Simulation summary

r²SCAN+D4 gives NSF (space group P1) a formation energy of -0.51 eV per atom. r²SCAN+rVV10 predicts that PbFeSbBr7 (space group P-1) (remark: the magnetic order is undecided) has a net magnetic moment of 0.40 μB per atom. r²SCAN+U predicts that CoCa4O5 (space group C2/m) has a formation energy of -2.84 eV per atom. r²SCAN+U gives Fe3Co2Cs3O10 (space group C2) a calculated band gap of 1.34 eV. r2SCAN meta-GGA gives Y2C6Te3 (space group P-3m1) a calculated band gap of 0.00 eV. r²SCAN+D4 predicts that niobium dioxyfluoride (space group Pma2) has a net magnetic moment of 0.00 μB per atom. r2SCAN meta-GGA gives HSi2O3F (space group C2) a net magnetic moment of 0.00 μB per atom. r2SCAN meta-GGA gives BaPdS2 (space group Cmcm) a formation energy of -1.44 eV per atom. r2SCAN meta-GGA predicts that tin disulfide (space group I-42d) has a volume of 28.9 Å³ per atom. LAK gives ZnMgBaP2 (space group P3m1) a density of 3.97 g/cm³ and an energy above competing phases of 6 meV/atom. r2SCAN meta-GGA predicts that Li4NiCr3O8 (space group C2/m) has a volume of 8.6 Å³ per atom. the free ion's multiplets gives NbAlEuKO6 (space group P1) a free f ion's effective moment at 300 K of 3.1 μB. PBEsol+U+V predicts that LiVCl3 (space group P6322) (element: V) has a mean U by linear response of 5.15 eV, a mean V to the ligands by linear response of 0.16 eV and a d share of the valence-band top by PBEsol+U+V of 60 %. In the lab, MnF3 (C2/c) shows a volume of 12.55 Å³/atom (diffraction). r²SCAN+U+rVV10 gives manganese(III) fluoride (space group C2/c) a volume of 12.0 Å³ per atom. AFQMC on the volume (against r²SCAN) predicts that SrBa2TeO6 (space group R-3) has a correction by AFQMC to the volume of -1.0 %. G0W0 with the Bethe-Salpeter equation (from r²SCAN) predicts that Ba2ScVO6 (space group Fm-3m) has a calculated optical gap by G0W0 and the Bethe-Salpeter equation of 2.11 eV, an energy of the lowest direct exciton by G0W0 and the Bethe-Salpeter equation of 2.17 eV and a calculated binding energy of the exciton that the optical gap counts of 0.60 eV. a study of an altermagnet's splitting in HSE06 (with r²SCAN+U+rVV10's k-mesh correction) predicts that CrKCl3 (space group Cc) (remark: from a coarse k-mesh) has a mean altermagnetic splitting in HSE06 of 0.078 eV. r2SCAN meta-GGA gives Fe2AsS3 (space group P2_1) a net magnetic moment of 0.17 μB per atom. r²SCAN+rVV10 gives Eu2IBrF2 (space group Pmma) a volume of 23.7 Å³ per atom. Measurements on RuO2 (phase not stated) find a band gap of 0 eV (metallic, no gap). r2SCAN meta-GGA predicts that ruthenium dioxide (space group Pnma) (ISPIN = 1) has a calculated band gap of 0.00 eV. r2SCAN meta-GGA predicts that CrFe2MgO6 (space group Pna2_1) has a density of 4.60 g/cm³, an energy above competing phases of 85 meV/atom and a cohesive energy of 5.19 eV/atom. r²SCAN+rVV10 predicts that Ca3O(OH)4 (space group P-3m1) has a volume of 11.2 Å³ per atom. r²SCAN+rVV10 gives NbLiCs2S4 (space group Fddd) an energy above competing phases of -8 meV/atom. r2SCAN meta-GGA gives EuBeSiO4 (space group P63) a calculated band gap of 0.58 eV. r2SCAN meta-GGA gives CuLiO2 (space group P3m1) a formation energy of -1.24 eV per atom. DFT (PBE) predicts that Ru3Cr3SiP2 (space group P-62m) has a volume of 13.4 Å³ per atom. r²SCAN+rVV10 predicts that MnNi3Sb2 (space group R-3m) has a largest atomic moment of 3.93 μB, a magnetisation of 0.49 T, a size of the spin polarisation at Fermi level of 19 % and a lead of parallel spins over the best other order of 7 meV per magnetic atom. HSE06 hybrid DFT predicts that ThRa2O4 (space group Pbam) has a net magnetic moment of 0.00 μB per atom. G0W0@r²SCAN gives RbSrCl3 (space group R-3) a least direct gap by G0W0 from r2SCAN of 8.55 eV and an excess of the least direct gap over the band gap by G0W0 from r2SCAN of 0.00 eV. r2SCAN meta-GGA predicts that Zn3Na2KP3 (space group P6_3/mmc) has a volume of 21.2 Å³ per atom. r2SCAN meta-GGA gives B2 AgGd a bulk modulus of 68 GPa. Measurements on GaS (phase not stated) find a band gap of 2.5 eV (indirect, bulk). r²SCAN+D4 gives gallium(II) sulfide (space group C2/m) a calculated band gap of 2.27 eV.